Computed values

| crystal | space group | case | functional | theoretical band gap Eg [eV] | lab value |
|---|---|---|---|---|---|
| ZrSeS2 | Pm, #6 | two-dimensional (2D) nanosheet, layer number N = 1 | HSE06@PBE | 1.9 | - |
| ordered AlP0.5As0.5 | P3m1, #156 | (11-20) slab, 3.9 Å thick film | HSE06@PBE | 2.9 | - |
| CdPbTe2 | R-3m, #166 | (10-10) slab, 6.5 Å thick film | DFT-r2SCAN | 0.9 | - |
| W3S4Se2 | Cm, #8 | - | DFT-HSE06 | 1.3 | - |
| BiSb3Te6 | Pm, #6 | - | DFT-HSE06 | 0.3 | BiSb3Te6 (alloy, R-3m): band gap 0.17 eV (FTIR absorption edge) |
| ordered Hf0.5Ti0.5Si | Pmc21, #26 | (010) slab, 10.2 Å thick film | DFT (LDA) | 0.0 | - |
| NiPtCo | P4/nmm, #129 | (100) slab, 6.6 Å thick film | DFT-PBE | 0.0 | - |
| SnGeSb2Te5 | Cm, #8 | (010) slab, 12.4 Å thick film | DFT-PBE | 0.6 | - |
| α-cristobalite SiO2 | P43212, #96 | (100) slab, 10.1 Å thick film | HSE06@PBE | 4.3 | bulk SiO2 (phase not stated): band gap 9.0 eV (indirect) |
| ordered Hg0.5Cd0.5S | P63mc, #186 | - | HSE06@PBE | 1.1 | - |
| NbOBrI | C2 | sheet, 2 layers | HSE06@PBE | 1.6 | - |
| GeSi2 | C2/m, #12 | - | HSE06@PBE | 0.9 | - |
| MgSiP2 | Pna21, #33 | - | DFT-r2SCAN | 2.1 | MgSiP2 (chalcopyrite, I-42d): band gap 2.34 eV (UV-vis-NIR transmittance) |
| MoTaO4 | Pm, #6 | - | rSCAN | 0.0 | - |
| InGaSe2 | Pm | - | HSE06@PBE | 1.1 | - |
| Hf3S5Se | R3, #146 | two-dimensional (2D) nanosheet, layer number N = 1 | DFT (LDA) | 1.0 | bulk Hf3S5Se (alloy, P-3m1): band gap 1.73 eV (300 K, optical absorption edge) |